Calculated properties

With HISS+SOC, we obtain for cubic inverse perovskite Sr3GeO a V/N of 25.5 Å3/atom. Experiment gives Sr3GeO (Pnma) a volume of 25.73 Å³/atom (diffraction).
With DFT-PBEsol, we obtain for Ga5P3As2 (Imm2) a V/N of 21.1 Å3/atom.
Calculations on CaAuC2 (Amm2) with hybrid DFT (HSE06) yield a V/N of 15.3 Å3/atom.
Calculations on hexagonal CsMgCl3 (P63/mmc) with hybrid DFT (HSE06) yield a V/N of 29.3 Å3/atom.